DFT results

rVV10 predicts that C16H11N3 [P-1, triclinic] (under 3 GPa pressure) has a V/N of 8 Å³ per atom. Measurements on C16H11N3 (P-1) at ambient pressure find a volume of 9.89 Å³/atom (293 K, diffraction).

PBEsol predicts that TaVGe [Imma] (-2.4% uniaxial strain along [100]) has a V/N of 15 Å³ per atom.

PBEsol gives Ag2CdGeSe3Te [Cm, monoclinic] (ε_[100] = -0.5%, uniaxial) a V/N of 27 Å³ per atom.

r²SCAN predicts that SrPd2Pb2 [P4/nmm, tetragonal] has a V/N of 25 Å³ per atom.

r2SCAN+rVV10 predicts that C2H8MgN2O4Te2 [P21/c, monoclinic] (under 8 GPa pressure) has a V/N of 11 Å³ per atom.

PET-OMat-S (machine-learned potential) gives TiV2Ta3Ge3 [Amm2] a V/N of 16 Å³ per atom.

PET-MAD-S 1.6 (machine-learned potential) gives tin monocarbide [R-3m, rhombohedral] a V/N of 16 Å³ per atom.

PET-OMat-S+D3(BJ) (machine-learned potential) gives Sn2PtS6 [P-3m1, trigonal] a V/N of 21 Å³ per atom.

HSE06 predicts that GeSi5 [C222] has a V/N of 20 Å³ per atom.

r²SCAN gives sodium hydroselenide [P21/m, monoclinic] a V/N of 19 Å³ per atom.

HSE06 predicts that Sc6Ru3Ir2 [Immm, orthorhombic] has a V/N of 18 Å³ per atom.

r²SCAN predicts that Ba3Ga4Ge2 [C2/m] has a V/N of 28 Å³ per atom.

LDA predicts that MgCuPI [Pmm2, orthorhombic] has a V/N of 25 Å³ per atom.

HSE06 gives α-silver gallate [R-3m, rhombohedral] (+2.25% equibiaxial strain in (0001)) a V/N of 13 Å³ per atom. Measurements on unstrained AgGaO2 (Pna21) find a volume of 13.59 Å³/atom (293 K, diffraction).

PET-OMat-S (machine-learned potential) predicts that HfPd2In [P4/mmm] (-1.5% uniaxial strain along [100]) has a V/N of 18 Å³ per atom.

r²SCAN gives triclinic cupric tungstate (ε_[001] = +1%, uniaxial) a V/N of 11 Å³ per atom. Experiment gives unstrained CuWO4 (P-1) a volume of 11.02 Å³/atom (diffraction).

PBEsol predicts that LaYScGaC [Pmmm] has a V/N of 22 Å³ per atom.

rev-vdW-DF2 gives PbGe2Cl6 [C2/m, monoclinic] (ε_[100] = -2%, uniaxial) a V/N of 32 Å³ per atom.

r²SCAN gives MgHg3S2Se2 [R3m, rhombohedral] (+1% equibiaxial strain in (0001)) a V/N of 27 Å³ per atom.

N12 predicts that BaMgAgGa [R3m, rhombohedral] (ε_[0001] = +3.6%, uniaxial) has a V/N of 28 Å³ per atom.

PET-OMat-S (machine-learned potential) gives Mg2Cd2S3Se [Amm2] a V/N of 25 Å³ per atom.

r²SCAN gives La4Ni6Au2SiGe7 [I-42m, tetragonal] a V/N of 18 Å³ per atom.

MACE-MPA-0 (machine-learned potential) predicts that Ga4Al2AsSb5 [C2, monoclinic] (-1% equibiaxial strain in (001)) has a V/N of 28 Å³ per atom.

r2SCAN+D3(BJ) predicts that H8TiN2F6 [P-3m1] (at 1 GPa) has a V/N of 8 Å³ per atom. Measurements on H8TiN2F6 (P-3m1) at ambient pressure find a volume of 8.39 Å³/atom (diffraction).